Q: What does r²SCAN+D4 give for La3NS3 (space group Pnma)?
A: The density is 5.22 g/cm³ and the energy above competing phases is -24 meV/atom.

Q: What does r²SCAN+rVV10 give for the (10-17) surface of La2NBr2 (space group R-3m)?
A: The work function is 2.43 eV.

Task: estimate the r²SCAN+rVV10 result for the (131) surface of LiTeBr4 (space group Cccm).
Answer: surface energy 0.25 J/m2

Q: What does DFT-HSE06 give for ScZn8In7P8S8 (space group P1)?
A: The formation energy is -0.64 eV/atom.

Task: estimate the r²SCAN+rVV10 result for Ag8Cd3HfGe4Te12Se4 (space group Cm).
Answer: volume 30.4 Å³/atom

Task: estimate the DFT-r2SCAN result for Zr15TiSi16 (space group Cm).
Answer: formation energy -0.96 eV/atom

Task: estimate the DFT-r2SCAN result for the (0 4 1) face of Sc3ZnGa2 (space group Cmcm).
Answer: surface energy 1.37 J/m2

Task: estimate the DFT-r2SCAN result for Zr4TiN4 (space group C2/m).
Answer: density 6.71 g/cm³, energy above competing phases 79 meV/atom, cohesive energy 6.87 eV/atom and states at Fermi level 0.48 per eV per atom

Q: What does r²SCAN+rVV10 give for the (100) surface of BeIn2Se4 (space group I-4)?
A: The ionization potential is 6.06 eV.

Q: What does DFT-r2SCAN give for a neutral palladium vacancy defect in LaMg4Pd2 (space group P42/mnm) (Pd-rich conditions)?
A: The formation energy is 2.19 eV.

Task: estimate the DFT-r2SCAN result for the (1 0 0) face of Cs2SiB4O9 (space group C2).
Answer: ionization potential 5.62 eV

Task: estimate the DFT-HSE06 result for Sn2GeF8 (space group C2/m).
Answer: calculated band gap 4.91 eV

Q: What does DFT-r2SCAN give for a neutral Sr vacancy in Sr2Pt4In3 (space group Cmce) (Sr-rich)?
A: The formation energy is 2.95 eV.

Q: What does DFT-r2SCAN give for K2Pd3S4 (space group Fddd)?
A: The density is 4.13 g/cm³, the energy above competing phases is -33 meV/atom and the cohesive energy is 3.71 eV/atom.

Task: estimate the the study of a defect (r²SCAN, against HSE06's band edges, with one trapped carrier's self-interaction removed) result for Tl on Sr's site in Sr2HfO4 (space group P42/ncm).
Answer: defect's formation energy in mid-gap, under the growth that favours it 0.53 eV and defect's formation energy in mid-gap on its cheapest site, under the growth that favours it 0.53 eV

Task: estimate the r²SCAN+U result for Sr7Cu8MgO16 (space group Cm).
Answer: volume 12.9 Å³/atom

Q: What does r²SCAN+rVV10 give for the (010) surface of Ag2ZnGeS4 (space group Pmn21)?
A: The surface energy is 0.37 J/m2.

Q: What does r²SCAN+rVV10 give for the (10-17) face of ordered In0.5Ga0.5O (space group R32)?
A: The surface energy is 0.81 J/m2.

Task: estimate the DFT-r2SCAN result for the (1 1 -1) face of m-hafnium oxide.
Answer: adsorption energy of NH3 on a metal or metalloid ion -1.22 eV

Task: estimate the DFT-r2SCAN result for Ag2CdGeS4 (space group Pmn21).
Answer: formation energy -0.45 eV/atom

Q: What does DFT-r2SCAN give for Sc3Fe8Al (space group R3m)?
A: The volume is 14.2 Å³/atom.

Q: What does DFT-r2SCAN give for HfTi3C4 (space group C2/m)?
A: The formation energy is -0.97 eV/atom.

Task: estimate the r²SCAN+rVV10 result for Ca4SnS5 (space group I4/mmm).
Answer: density 3.15 g/cm³, energy above competing phases 27 meV/atom and cohesive energy 4.83 eV/atom

Task: estimate the DFT-HSE06 result for Sr2ScNbO6 (space group P21/c).
Answer: calculated band gap 4.58 eV

Task: estimate the the study of a defect (r²SCAN, against HSE06's band edges) result for iron replacing indium in ordered In0.5Al0.5N (space group Pna21).
Answer: defect's formation energy in mid-gap, under the growth that favours it 0.75 eV and defect's formation energy in mid-gap on its cheapest site, under the growth that favours it 0.75 eV

Task: estimate the r²SCAN+U+rVV10 result for MnV2O5 (space group Cmcm).
Answer: formation energy -2.36 eV/atom

Q: What does r²SCAN+rVV10 give for Ta5Ge3B (space group P63/mcm)?
A: The shear modulus is 128 GPa and the Young's modulus is 322 GPa.

Task: estimate the DFT-r2SCAN result for Ta4Fe3 (space group P6/mmm).
Answer: shear modulus 106 GPa and Young's modulus 270 GPa

Task: estimate the DFT-HSE06 result for BeZnGe2As4 (space group I-42m).
Answer: calculated least direct gap 0.77 eV

Q: What does DFT-r2SCAN give for the (1 0 -1) face of double perovskite Sr2ScSbO6 (space group P21/c)?
A: The surface energy is 1.50 J/m2.

Q: What does r²SCAN+U+rVV10 give for InVTe2O8 (space group P21/c)?
A: The volume is 13.9 Å³/atom.
Measurements on it find a volume of 14.09 Å³/atom (200 K, diffraction).

Q: What does DFT-PBEsol give for the (2 0 -1) face of HfZr5N5 (space group C2/m)?
A: The surface energy is 1.72 J/m2.